Compound  Space group  System  measured  Method  Remark  Result
Sc3Pd2Zn3Si (scandium palladium zinc silicide)  P-62m  -  -  TM  -  atomic volume 16.7 Å3/atom
stishovite (SiO2)  P42/mnm  -2% uniaxial strain along [100]  unstrained SiO2 (P42/mnm): volume 7.77 Å³/atom (diffraction)  PET-OMAD-S+D3(BJ) (machine-learned potential)  -  atomic volume 7.7 Å3/atom
SrCa5O6  C2/m  -1.5% biaxial strain in the (001) plane, other dimensions held  -  HISS  -  calculated direct gap Eg,dir 6.317 eV
Mg3CdPd6Si2 (magnesium cadmium palladium silicide)  R3m  -  -  PET-MAD-S 1.6 (machine-learned potential)  -  isotropic shear modulus μ (Hill approximation) 52.12 GPa; E_VRH 135.5 GPa; highest phonon frequency at q = 0 for the cell used in the calculation 411.6 cm-1; νH 0.300; isotropic aggregate VP 4.926 km s⁻¹; isotropic aggregate VS 2.634 km s⁻¹
YScInN3  Imm2  -  -  RS-DDH  -  calculated direct gap Eg,dir 2.439 eV
Mg4Zn4S5Se3  R3m  -  -  optPBE-vdW  doubtful: it includes the strain energy of another functional's geometry  ΔEf -1.15 eV/atom
TlSbF4  C2  on the lattice of TlAsF4  -  DFT-PBEsol  -  calculated Eg 3.83 eV
TiMo2CN2  P3m1  -  -  PBEsol+DMFT  -  calculated Eg 0.00 eV